compound	symmetry	case	functional	volume [Å³/atom]	lab value
SrIn₂O₄	Pnma, no. 62	uniaxial [001] strain of +2.4%	r2SCAN+rVV10	13	unstrained SrIn2O4 (Pnma): volume = 13.10 Å³/atom (diffraction)
Al₆PAs₂Sb₃	P3m1, no. 156	-	PET-MAD-S 1.6 (machine-learned potential)	26	-